Calculated properties

| compound | symmetry | theory | volume per atom [Å3/atom] | observed |
|---|---|---|---|---|
| Na5Si(PO4)3 | R32 | DFT (r2SCAN) | 11 | - |
| BaSrGeO4 | Pnma | DFT (r2SCAN) | 16 | - |
| Na2W4O13 (sodium tetratungstate) | C2, no. 5 | DFT (r2SCAN) | 14 | - |
| L21 SnMnCu2 | - | DFT (r2SCAN) | 15 | volume = 14.72 Å³/atom (diffraction) |
| SnAuBaSb | Cmcm, no. 63 | r2SCAN+rVV10 | 29 | - |
| MgBaH2F2 | Cmc21, no. 36 | r2SCAN+rVV10 | 14 | - |
| TaSeS2 | P21/m, no. 11 | vdW-DF3-opt2 | 19 | - |
| PdTaCu3Te4 | P-43m, no. 215 | DFT (r2SCAN) | 25 | - |